Computed values

As measured, unstrained SiC (3C, F-43m) has a band gap of 2.2 eV (298 K). We ran LDA on 3C-SiC in F-43m (-2% biaxial strain in the (111) plane) and found that its calculated band gap is 1.2 eV.
Experiment gives AlN (wurtzite, P63mc) a band gap of 6.2 eV (298 K). We ran LDA on AlN in P6$_3$/mmc, no. 194 and found that its calculated band gap is 1.8 eV.
We ran PBE+D3(BJ) on CdGeO$_2$Br$_2$ in Pmm2, no. 25 (at 3 gigapascals) (remark: doubtful: the gap is so narrow that the bands may be crossed or inverted) and found that its calculated band gap is 0.1 eV.
When a two-dimensional (2D) nanosheet of SnS$_2$ (+3% in-plane biaxial strain) is calculated with LDA, the calculated band gap is 1.5 eV.
When a two-dimensional (2D) nanosheet of InCl$_3$ is calculated with PBEsol, the calculated band gap is 4.0 eV.
We ran optB86b-vdW on InGa$_2$AsSb$_2$ in I$\bar{4}$m2, no. 119 and found that its calculated band gap is 0.0 eV.
Experiment gives Ba2ZrTiO6 (alloy, Pm-3m) a band gap of 3.3 eV (diffuse reflectance). When Ba$_2$ZrTiO$_6$ in Fm$\bar{3}$m, no. 225 is calculated with r2SCAN, the calculated band gap is 2.8 eV.
We ran PBE on WReO$_6$ in P4/mbm, no. 127 and found that its calculated band gap is 0.0 eV.
When Ba$_5$P$_4$ in Pnma, no. 62 is calculated with r2SCAN, the calculated band gap is 1.2 eV.
In the lab, ZnO (phase not stated) shows a band gap of 3.4 eV (bulk, experimental value). When ZnO in P63/mmc is calculated with PBEsol+D3, the calculated band gap is 0.6 eV.
When TlGaSeTe in C2 (+3.38% shear strain between [100] and [010]) is calculated with PBEsol (remark: doubtful: the gap is so narrow that the bands may be crossed or inverted), the calculated band gap is 0.1 eV.
We ran PBEsol0 on Mg3ZnO4 in P4/mmm and found that its calculated band gap is 5.2 eV.